According to PBEsol, P substituting for O (next to 1 Sc and 2 Ta) in ScTaO4 (Cmmm) (under -3% of biaxial strain in the (100) plane ({110} on the underlying tetragonal axes), 1 in 16) has a net spin magnetization integrated over the cell of 1 Bohr magnetons and a max. atomic spin moment ms of 0.301 Bohr magnetons. According to LDA, thenardite (disodium sulfate) (Fddd, #70) has a unit-cell parameter a of 5.768 Å, a b lattice parameter of 9.563 Å and a unit-cell edge length c of 12.10 Å. Experiment gives Na2SO4 (Fddd) a = 5.868, b = 9.829, c = 12.302 Å (diffraction, on the paper's own axes). According to r²SCAN, the (100) face of tetragonal Lu2Si3N4O3 (P-42_1m, #113) (11.4 Å slab) has an ionization potential (IP) of 4.85 eV. At the AM05 level, rhombohedral Co3PdGeSi3 (R3, #146) shows a near-Fermi-level density of states (DOS, window half-width ≈ 0.4 eV) of 0.372 states/eV per atom. At the MACE-MPA-0 (machine-learned potential) level, orthorhombic CoPt2Ni (Pmmm, #47) shows a compression modulus of 230 GPa. At the PBEsol level, the (010) surface of NbWO4 (Cmmm) (10.5 Å film) shows a work function Φ of 4.64 eV. At the PBE level, neutral interstitial F in monoclinic ordered Ge0.5Si0.5O2 (P2_1, #4) (24-atom simulation cell, with respect to the elemental phases) (remark: doubtful: it includes the strain energy of another functional's geometry) shows a formation energy E_f of 0.46 eV. According to LDA, rhombohedral ordered Na0.5Li0.5Ta0.5Nb0.5S3 (R3, #146) (remark: doubtful: it includes the strain energy of another functional's geometry) has an E_f of -1.12 eV/atom. According to LDA, substitutional Ge on the Ga site (site 2 of 8) in monoclinic ordered GaSe0.875S0.125 (Cm, #8) (sublattice concentration 1/16) (remark: doubtful: it includes the strain energy of another functional's geometry) has a substitution energy of 1.65 eV. At the r2SCAN+rVV10 level, the (110) face of orthorhombic CuIn4 (Ccce, #68) (11.0 Å slab) shows a work function Φ of 4.22 eV. At the revPBE level, the (10-10) face of beta-niobium subnitride (4.6 Å slab) (remark: doubtful: it includes the strain energy of another functional's geometry) shows a surface energy of 2.55 J/m². According to r²SCAN, substitutional F on the O site (site 3 of 6) in trigonal CuZnO2 (P3m1, #156) (sublattice concentration 1/18) has a substitution energy of -1.44 eV. According to r²SCAN, BVS4 (I-4) (remark: doubtful) has a hole effective mass (harmonic mean over directions) of 1.265 m_0. According to r²SCAN, the (010) face of orthorhombic CaAg (Cmcm, #63) (5.7 Å slab) has a work function Φ of 2.67 eV. At the r2SCAN+rVV10 level, a sheet of WTe2 (Pmn21) (1 layer) (remark: doubtful) shows a work function Φ of 4.48 eV. Experimentally, WTe2 (Pmn21) has a work function of 4.9 eV ((001) face, laser ARPES). At the HSE06 level, the (10-10) surface of Na2ThF6 (P-62m) (5.2 Å film) shows a computed direct band gap of 8.326 eV. At the PBEsol level, the (11-20) surface of Al4P3Sb (R3m) (6.0 Å film) shows a mean NN distance of 2.381 Å, a slab thickness d between the centres of the outermost atoms of 4.979 Å and a shortest interatomic distance d_min of 2.321 Å. According to PET-MAD-S 1.6 (machine-learned potential), trigonal Pt3AuBi2Sn2 (P3m1, #156) (remark: doubtful: the cell and its end members may not have kept one structure) has an energy of mixing ΔE_mix (reference states: Pt2BiSn and Au2BiSn, both in space group P-6m2) of -1.355 meV/atom. At the RPBE level, the (001) face of B1 indium mononitride (7.1 Å slab) (remark: doubtful) shows a near-Fermi-level density of states (DOS, window half-width ≈ 0.2 eV) of 0.172 states/eV per atom. At the r2SCAN+rVV10 level, a 2D sheet of monoclinic ScBiSb2Te6 (Cm, #8) (2L) (remark: doubtful) shows an electron effective mass m* of 0.26 m_0. At the LDA level, rhombohedral BaPb3 (R-3m, #166) shows a volume per atom of 31.3 Å^3/atom. According to LDA, a 2D sheet of rhombohedral dibismuth triselenide (R-3m, #166) (3L) has a cleavage energy of 0.29 J/m². According to MS2, the (101) face of tetragonal ordered Cs0.5K0.5 (P4/mmm, #123) (11.7 Å slab) has a surface energy of 0.09 J/m². According to PET-OMat-S (machine-learned potential), tetragonal NaYAgIn (P4mm, #99) has a volume per atom of 25.5 Å^3/atom. At the PBEsol level, a neutral Ge vacancy in germanium-I (calculated in a cell of 32 atoms) shows an average outward displacement of the defect's nearest neighbors of -0.422 Å and a largest displacement magnitude among host-lattice atoms of 0.422 Å. According to HSE06@PBE, hexagonal CdZn2Se3 (P6_3mc, #186) has a computed width of the largest electronic gap close to EF of 1.786 eV and a computed highest occupied to lowest unoccupied eigenvalue gap of 1.786 eV. At the PBEsol+D3 level, a 2D sheet of brucite (MgH2O2) (5L) shows a cleavage energy of 1.13 J/m². According to LDA, hexagonal trisodium antimonide (P6_3/mmc, #194) has a hole effective mass (harmonic mean over directions) of 0.203 m_0. At the MACE-MPA-0 (machine-learned potential) level, the neutral Sn self-interstitial in rhombohedral ordered Sn0.2Si0.8C (R3m, #160) (30-atom simulation cell, with respect to the elemental phases) shows a formation energy E_f of 8.70 eV. According to r²SCAN, the (001) surface of rock-salt PbSe (Fm-3m) (15.4 Å film) has a mean NN distance of 2.948 Å, a slab thickness d between the centres of the outermost atoms of 12.18 Å and a shortest interatomic distance d_min of 2.898 Å. According to r2SCAN+rVV10, the (10-10) surface of Pb2SnSeTe2 (P-3m1) (7.8 Å film) has an EA of 4.14 eV. According to PBEsol, monoclinic ordered ZrGe0.5Si1.5N4 (Pm, #6) has an average bond length from Ge to its 4 closest atoms of 1.843 Å and an average bond length from Zr to its 4 closest atoms of 2.053 Å.